Zr4WC5 [R-3m], +3% uniaxial strain along [0001] by DFT (PBEsol) → atomic volume 12.3 Å³/atom
KSc2TaO6 [P4mm] by DFT (PBE) → atomic volume 13.2 Å³/atom
wurtzite MgO [P63mc], -2.4% uniaxial strain along [1-100] by PBE+D3(BJ) → atomic volume 12.1 Å³/atom; vs experiment: unstrained MgO (Fm-3m): volume = 9.33 Å³/atom (298 K, diffraction)
CdCuZnTe3 [Imm2], +0.5% uniaxial strain along [010] by PET-MAD-S 1.6 (machine-learned potential) → atomic volume 29.3 Å³/atom
Ba2HfZrO6 [Fm-3m], -1.5% uniaxial strain along [110] by PET-OMAD-S+D3(BJ) (machine-learned potential) → atomic volume 14.1 Å³/atom
HfVAlC [P-3m1], P-3m1 order with 0% unlike pairs by DFT (PBE) → atomic volume 14.5 Å³/atom
Ti3Ta3Ru4Cu2 [P-3m1] by PET-OMAD-S (machine-learned potential) → atomic volume 14.7 Å³/atom
WSiC2 [I-42d], -1% biaxial strain in the (001) plane by MACE-MPA-0 (machine-learned potential) → atomic volume 11.6 Å³/atom
TaNb2P3 [I4/mmm] by SevenNet-l3i5 (machine-learned potential) (remark: doubtful: it relaxed to a cell whose proportions differ from the given one's by over 8%) → atomic volume 16.8 Å³/atom
SnSi5 [P3m1] by DFT (r2SCAN) → atomic volume 22.3 Å³/atom
beta-Sn3N4 [P63/m], started as P63 by MACE-MPA-0 (machine-learned potential) → atomic volume 17.1 Å³/atom
RuO2 [P42/mnm], at 1.5 GPa by DFT (PBEsol) → atomic volume 10.2 Å³/atom; vs experiment: RuO2 (P42/mnm) at ambient pressure: volume = 10.46 Å³/atom (diffraction)
Na3In [I4/mmm] by DFT (PBE) → atomic volume 30.2 Å³/atom
Pb2HfSnO6 [P4/mmm] by DFT (r2SCAN) → atomic volume 13.8 Å³/atom
Bi2OSCl2 [P-4m2] by r2SCAN+D4 → atomic volume 21.7 Å³/atom
Sn2Pb3Si3 [Cm] by DFT (PBEsol) → atomic volume 30.4 Å³/atom